{"compound": "Sc₂TaVO₈", "space_group": "#82", "system": "ε_biax = -1% in the (001) plane", "method": "B3LYP", "calculated band gap [eV]": 4.3}
{"compound": "Fe3Co2", "space_group": "I4/mmm", "method": "EAM (force field)", "shear modulus (Hill average) [GPa]": 71.05, "Young's modulus (Hill average) [GPa]": 188.8, "elastic constant C11 [GPa]": 221.9, "elastic constant C12 [GPa]": 164.2, "elastic constant C13 [GPa]": 164.4, "elastic constant C33 [GPa]": 224.2}
{"compound": "Pb₂Zr₂N₃F₃", "space_group": "#47", "system": "pressurized to 5 GPa", "method": "LDA", "volume [Å³/atom]": 14}
{"compound": "Ga₃AsSb₂", "space_group": "#156", "method": "LDA", "volume [Å³/atom]": 26}
{"compound": "Hf₂ZrTiN₄", "space_group": "#8", "method": "PET-OMat-S (machine-learned potential)", "bulk modulus [GPa]": 245}
{"compound": "rhombohedral BiFeO3", "space_group": "R3c", "method": "PBE", "volume [Å³/atom]": 13, "experimental value": "volume = 12.40 Å³/atom (10 K, diffraction)"}
{"compound": "GdLuO₃", "space_group": "#156", "method": "MACE-MPA-0 (machine-learned potential)", "formation energy [eV/atom]": -3.7}
{"compound": "copper", "method": "PBEsol", "density of states within about 0.2 eV of the Fermi level [states/eV per atom]": 0.297, "mean Fermi velocity [10⁵ m/s]": 10.96, "shear modulus (Hill average) [GPa]": 58.55, "Young's modulus (Hill average) [GPa]": 157.0, "elastic constant C11 [GPa]": 204.3, "elastic constant C12 [GPa]": 144.6, "experimental value": "shear modulus = 48 GPa (polycrystal, 293 K), Young's modulus = 130 GPa (fcc, 298 K), C11 = 168.4 GPa (cubic, single crystal, 298 K), C12 = 121.4 GPa (cubic, single crystal, 298 K)"}
{"compound": "GeSi₃C₃Sn", "space_group": "#8", "method": "PET-OMAD-S (machine-learned potential)", "lowest optical phonon at the zone centre (negative if imaginary) [cm⁻¹]": 114.4}
{"compound": "β-trisilicon tetranitride", "system": "ε_biax = +1% in the (0001) plane", "method": "PBE", "lattice constant a [Å]": 7.740, "lattice constant c [Å]": 2.914, "density [g/cm³]": 3.082, "mean distance to the nearest neighbour [Å]": 1.753, "shortest distance from Si to its first shell of neighbours [Å]": 1.753, "longest distance from Si to its first shell of neighbours [Å]": 1.760, "experimental value": "unstrained Si3N4 (β, P63/m): a = 7.608, c = 2.911 Å; unstrained Si3N4 (β, hexagonal, P63/m): density = 3.19 g/cm³ (theoretical density)"}
{"compound": "aluminum(III) oxide", "space_group": "#160", "method": "r2SCAN", "remark": "without LO-TO splitting", "highest zone-center phonon frequency [cm-1]": 864, "experimental value": "Al2O3 (corundum, R-3c): highest zone-centre phonon = 751 cm⁻¹ (ceramic, Raman backscattering)"}
{"compound": "Hf₂Ti₃N₅", "space_group": "#71", "system": "ε_biax = +3% in the (010) plane", "method": "PET-OMAD-S (machine-learned potential)", "energy relative to the unstrained cell [meV/atom]": 31.50, "mean in-plane stress, positive in tension [GPa]": 15.11}